Mg2PN3 (Cmc21) by GW (G0W0@r²SCAN) -> computed maximum bandgap in the neighbourhood of the Fermi energy 5.456 eV, computed HOMO-LUMO energy gap ΔEHL 5.456 eV [experimental value: band gap = 5.0 eV (powder, diffuse reflectance)]
ZrP2S6 (P42/m), Pb substituting for P, 1 in 8 by BLYP -> computed maximum bandgap in the neighbourhood of the Fermi energy 0.748 eV, computed HOMO-LUMO energy gap ΔEHL 0.490 eV
Cd4Zn4S5Te3 (P3m1), neutral Zn-on-Te antisite (next to 3 Cd and 1 Zn), 48-atom cell by HISS -> computed maximum bandgap in the neighbourhood of the Fermi energy 1.168 eV, computed HOMO-LUMO energy gap ΔEHL 1.168 eV
HgZn₅Se₂Te₄ (No. 143), neutral point defect Hg_Zn (next to 2 Se and 2 Te), 36-atom simulation cell by HSE12 -> computed maximum bandgap in the neighbourhood of the Fermi energy 1.741 eV, computed HOMO-LUMO energy gap ΔEHL 1.741 eV
Cd5ZnS4Se2 (Cm) by DFT-r2SCAN -> computed maximum bandgap in the neighbourhood of the Fermi energy 1.413 eV, computed HOMO-LUMO energy gap ΔEHL 1.413 eV
AgHg₂AlS₄ (No. 121), point defect Pb_Ag, substitution level 1/5 by DFT (LDA) -> computed maximum bandgap in the neighbourhood of the Fermi energy 0.540 eV, computed HOMO-LUMO energy gap ΔEHL 0.000 eV
InGaZnO₄ (No. 160), point defect Mn_In, substitution level 1/7 by r²SCAN50 (remark: doubtful) -> computed maximum bandgap in the neighbourhood of the Fermi energy 6.226 eV [experimental value: undoped InGaZnO4 (R-3m): band gap = 3.5 eV (single crystal)]
SrCu₃O₄ (No. 65), neutral point defect Sr_Cu (site 2 of 2), 32-atom simulation cell by DFT-HSE06 (remark: doubtful) -> computed maximum bandgap in the neighbourhood of the Fermi energy 2.534 eV, computed HOMO-LUMO energy gap ΔEHL 2.534 eV, total spin magnetic moment of the cell 1 μB, largest on-site spin moment 0.688 μB
MgZnS₂ (No. 115), neutral point defect V_S, biaxial ε∥ = +1.5% on (001), 32 atoms/cell by GW (G0W0@r²SCAN) -> computed maximum bandgap in the neighbourhood of the Fermi energy 3.478 eV, computed HOMO-LUMO energy gap ΔEHL 3.478 eV
zinc-blende InAs (No. 216) by DFT-HSE06 -> computed maximum bandgap in the neighbourhood of the Fermi energy 0.419 eV, computed HOMO-LUMO energy gap ΔEHL 0.419 eV [experimental value: band gap = 0.36 eV]
CdHg₂STe₂ (No. 5) by DFT-HSE06 -> computed maximum bandgap in the neighbourhood of the Fermi energy 1.942 eV, computed HOMO-LUMO energy gap ΔEHL 1.942 eV
chalcopyrite ZnSnAs2 (I-42d), Se substituting for Zn, 1 in 10 by MS-PBEl -> computed maximum bandgap in the neighbourhood of the Fermi energy 0.411 eV, computed HOMO-LUMO energy gap ΔEHL 0.411 eV [experimental value: undoped ZnSnAs2 (I-42d): band gap = 0.75 eV]